Simulation summary

With r2SCAN+rVV10, we obtain for Sr4PdCd3 [P4/mmm] a V/N of 30.1 Å^3/atom.
With HSE06, we obtain for TlYO₃ [#73] a V/N of 14.8 Å^3/atom.
Calculations on MgZr₂Cu₂ [#127] with PBEsol yield a V/N of 17.6 Å^3/atom.
With r2SCAN+U, we obtain for Cs3Ce(PO4)2 [P-3m1] a V/N of 18.7 Å^3/atom.
With HSE06, we obtain for germanium disulfide (GeS₂) [#122] a V/N of 24.7 Å^3/atom. When it is measured, the volume is 22.88 Å³/atom (diffraction).
With r²SCAN, we obtain for Sc₂NiAs [#26] a V/N of 17.6 Å^3/atom.
Calculations on Na₂RhN [#71] with r²SCAN yield a V/N of 17.6 Å^3/atom.
Calculations on LaBiAl₂O₆ [#146] with HSE06 yield a V/N of 10.9 Å^3/atom.
With r²SCAN, we obtain for PtCuBe₂ [#4] a V/N of 10.9 Å^3/atom.
Calculations on Na₃Er₄MgPd₂₄O₃₂ [#44] with r²SCAN yield a V/N of 11.9 Å^3/atom.
With r²SCAN, we obtain for Sr₈Fe₈O₂₃ [#139] a V/N of 11.6 Å^3/atom. Measurements on it find a volume of 11.79 Å³/atom (diffraction).
Calculations on Y23AgAl8O48 [Pm] with r²SCAN yield a V/N of 13.1 Å^3/atom.
With r2SCAN+rVV10, we obtain for K₁₂Hg₂BiTe₅ [#160] a V/N of 41.6 Å^3/atom.
With r²SCAN, we obtain for BaMgVN₃ [#63] a V/N of 13.8 Å^3/atom.
Calculations on La2BeO4 [Pnma] with HSE06 yield a V/N of 15.2 Å^3/atom.
Calculations on LuSc₂WRu₄ [#139] with r²SCAN yield a V/N of 16.2 Å^3/atom.
With r2SCAN+rVV10, we obtain for Ga5Se7 [R-3] a V/N of 24.7 Å^3/atom.
Calculations on Ba6Y6CoPd24Zn8 [Pm-3m] with r²SCAN yield a V/N of 20.0 Å^3/atom.
Calculations on YBe₃ [#166] with r²SCAN yield a V/N of 13.5 Å^3/atom.
With r²SCAN, we obtain for BaInGe₄N₇ [#186] a V/N of 13.0 Å^3/atom.
With r²SCAN, we obtain for Ba₈SrMg₃Si₆O₂₄ [#157] (no spin) a V/N of 14.1 Å^3/atom.
Calculations on K₃BiSe₃ [#198] with r2SCAN+rVV10 yield a V/N of 32.5 Å^3/atom. Experimentally, it has a volume of 32.79 Å³/atom (100 K, diffraction).
Calculations on AlNb₈B₇O₃₂ [#121] with r2SCANh yield a V/N of 9.0 Å^3/atom.
With r2SCAN+rVV10, we obtain for Tb19As7Se18 [Cm] a V/N of 27.5 Å^3/atom.